When LiBiO2 in P4mm is calculated with r²SCAN+rVV10, the enthalpy of formation is -1.55 eV per atom. We ran r²SCAN+rVV10 on GaCrGeS5 in P2/c and found that its enthalpy of formation is -0.71 eV per atom. We ran r²SCAN on Sr₃Nb₅O₁₅ in P4/mbm, no. 127 and found that its enthalpy of formation is -3.10 eV per atom. When InRuO3 in P2/c is calculated with r²SCAN, the enthalpy of formation is -1.37 eV per atom. We ran r²SCAN+U on AlCr₄O₁₂ in R3c, no. 161 and found that its enthalpy of formation is -1.98 eV per atom. We ran r²SCAN+U+rVV10 on CoSbF₆ in P3̄, no. 147 and found that its enthalpy of formation is -2.38 eV per atom. We ran r²SCAN+U on Hf₂TiO₅ in Pca2₁, no. 29 and found that its enthalpy of formation is -3.51 eV per atom. When MgP₂ in Cmc2₁, no. 36 is calculated with r²SCAN, the enthalpy of formation is -0.40 eV per atom. We ran r²SCAN+rVV10 on NiAlSb in P-3m1 and found that its enthalpy of formation is -0.41 eV per atom. We ran r²SCAN on FeNi₂Pt₂ in Cmmm, no. 65 and found that its enthalpy of formation is -0.18 eV per atom. When KOsBeH₇ in P2₁, no. 4 is calculated with r²SCAN, the enthalpy of formation is -0.25 eV per atom. When Y₄CoSi₂ in P3̄, no. 147 is calculated with r²SCAN, the enthalpy of formation is -0.58 eV per atom. We ran r²SCAN on WMn₃ in Cmcm, no. 63 (spin polarisation off) and found that its enthalpy of formation is 0.47 eV per atom. When FeNiB in P4/nbm is calculated with r²SCAN, the enthalpy of formation is -0.23 eV per atom. We ran r²SCAN+rVV10 on Mo3Co4ZnGe4 in I-42m and found that its enthalpy of formation is -0.15 eV per atom. When Ge₂NbO₆ in P2₁/c, no. 14 is calculated with r²SCAN, the enthalpy of formation is -2.13 eV per atom. When Sn₄C in P3̄m1, no. 164 is calculated with r²SCAN, the enthalpy of formation is 0.07 eV per atom. We ran r²SCAN+rVV10 on Sc₂Te₂S in C2/c, no. 15 and found that its enthalpy of formation is -1.68 eV per atom. We ran r²SCAN+U on Ti2RuO5 in Pmn21 and found that its enthalpy of formation is -2.66 eV per atom. When Mg3Sb2As4 in I4122 is calculated with r²SCAN+rVV10, the enthalpy of formation is -0.32 eV per atom. When TaCo₆Ga in Fm3̄m, no. 225 is calculated with r²SCAN, the enthalpy of formation is 0.04 eV per atom. We ran r²SCAN on Cr2Ge in I4/mmm and found that its enthalpy of formation is 0.07 eV per atom. When Mg₁₀Si₃O₁₄F₄ in Pnnm, no. 58 is calculated with r²SCAN, the enthalpy of formation is -3.19 eV per atom. We ran r²SCAN+rVV10 on Sc₃Se₅ in C2, no. 5 and found that its enthalpy of formation is -1.80 eV per atom. When BiTiSiO₅ in P1̄, no. 2 is calculated with r²SCAN+U+rVV10, the enthalpy of formation is -2.64 eV per atom. When BeO (P63mc) is measured, the formation enthalpy is -609.4 kJ/mol (298 K, Kubaschewski thermochemical tables). We ran r²SCAN0 on beryllium monoxide (BeO) in Fm3̄m, no. 225 and found that its enthalpy of formation is -2.53 eV per atom. When K₂Nb₃SbO₁₁ in C2/c, no. 15 is calculated with r²SCAN, the enthalpy of formation is -2.56 eV per atom. When Y₂Co₂Se₅ in Cm, no. 8 is calculated with r²SCAN+rVV10, the enthalpy of formation is -1.31 eV per atom. We ran r²SCAN on FrAu in Pm-3m and found that its enthalpy of formation is -0.31 eV per atom. We ran r²SCAN+rVV10 on PdTa₂O₇ in P2₁/c, no. 14 and found that its enthalpy of formation is -2.33 eV per atom. When BaZn₂MoN₄ in P3₁21, no. 152 is calculated with r²SCAN, the enthalpy of formation is -0.58 eV per atom. We ran r²SCAN+rVV10 on RuIrTaSe₆ in Cm, no. 8 and found that its enthalpy of formation is -0.48 eV per atom.